First-principles data

Task: estimate the PET-MAD-S 1.6 (machine-learned potential) result for Pb2Hg3Se5 (I-4m2).
Answer: cell volume per atom 33.4 Å3/atom

Task: estimate the PET-OMat-S (machine-learned potential) result for cubic LaAlO3 (Pm-3m) (uniaxial [001] strain of -1%).
Answer: cell volume per atom 11.0 Å3/atom
Experimentally, unstrained LaAlO3 (Pm-3m) has a volume of 11.11 Å³/atom (diffraction).

Q: What does PET-OMat-S (machine-learned potential) give for Nb2CAs MAX phase (P63/mmc)?
A: The cell volume per atom is 14.6 Å3/atom.

Q: What does DFT-PBE give for WO3 (Cmcm) (+0.8% (010) biaxial strain)?
A: The cell volume per atom is 14.5 Å3/atom.
In the lab, unstrained WO3 (P21/c) shows a volume of 13.24 Å³/atom (diffraction).

Task: estimate the SCAN result for simple cubic Bi.
Answer: cell volume per atom 33.8 Å3/atom
In experiments on Bi (R-3m), the volume is 34.99 Å³/atom (4 K, diffraction).

Task: estimate the PET-MAD-S 1.6+D3(BJ) (machine-learned potential) result for ZnTe (P63mc) (+2% (0001) biaxial strain).
Answer: cell volume per atom 28.8 Å3/atom
Experiment gives unstrained ZnTe (F-43m) a volume of 28.22 Å³/atom (diffraction).

Task: estimate the PET-MAD-S 1.6 (machine-learned potential) result for NaSr2CBr (P4mm) (uniaxial [100] strain of +0.75%).
Answer: cell volume per atom 29.8 Å3/atom

Task: estimate the DFT-PBEsol result for LaYGa2O6 (R32) (uniaxial [0001] strain of +1%).
Answer: cell volume per atom 11.4 Å3/atom

Task: estimate the SevenNet-0 (machine-learned potential) result for LiCuO (Cmcm).
Answer: cell volume per atom 13.4 Å3/atom
Measurements on LiCuO (I4/mmm) find a volume of 11.50 Å³/atom (diffraction).

Q: What does PET-OMat-S (machine-learned potential) give for Ti3NiSi4 (Pm)?
A: The cell volume per atom is 14.2 Å3/atom.

Q: What does PBE+D3(BJ) give for W3NbS4Te4 (P3m1)?
A: The cell volume per atom is 20.8 Å3/atom.

Q: What does RPBE give for WAg (Pm-3m)?
A: The cell volume per atom is 16.9 Å3/atom.

Task: estimate the DFT-PBEsol result for NaLaTi2O6 (I-42m) (-1.2% (001) biaxial strain).
Answer: cell volume per atom 11.2 Å3/atom

Q: What does DFT-PBEsol give for AsInP2 (Cm)?
A: The cell volume per atom is 21.0 Å3/atom.

Q: What does PBE+D3(BJ) give for ordered W0.5Mo0.5S2 (R3m) (uniaxial [1-100] strain of +1.5%)?
A: The cell volume per atom is 17.4 Å3/atom.

Q: What does PBE+D3(BJ) give for rock-salt RbBr (Fm-3m) (-3% uniaxial strain along [001])?
A: The cell volume per atom is 39.3 Å3/atom.
In experiments on unstrained RbBr (Fm-3m), the volume is 40.65 Å³/atom (diffraction).

Task: estimate the DFT-PBE result for EuGe2-type BaSi2 (-3% (0001) biaxial strain).
Answer: cell volume per atom 24.6 Å3/atom
When unstrained BaSi2 (P-3m1) is measured, the volume is 25.20 Å³/atom (diffraction).

Task: estimate the DFT-PBEsol result for MgZn2O3 (P3m1) (-3% (10-10) biaxial strain).
Answer: cell volume per atom 11.5 Å3/atom

Q: What does DFT (r2SCAN) give for In2AuSb3 (P-3m1)?
A: The cell volume per atom is 26.7 Å3/atom.

Task: estimate the PBE+SOC result for L12 AgAu3 (Pm-3m).
Answer: cell volume per atom 17.7 Å3/atom

Q: What does GFN1-xTB (tight binding) give for In5PAs4 (I-4m2) (+4.5% biaxial strain in the (001) plane)?
A: The cell volume per atom is 28.3 Å3/atom.

Task: estimate the r²SCAN+D3(BJ) result for ordered Hf0.5Ti0.5Se2 (P-3m1) (uniaxial [11-20] strain of +3%).
Answer: cell volume per atom 23.9 Å3/atom

Task: estimate the DFT-PBEsol result for C5SiN8 (R-3m).
Answer: cell volume per atom 6.7 Å3/atom

Q: What does DFT-PBEsol give for MnFePt6 (P4/mmm) (uniaxial [110] strain of +1.5%)?
A: The cell volume per atom is 14.5 Å3/atom.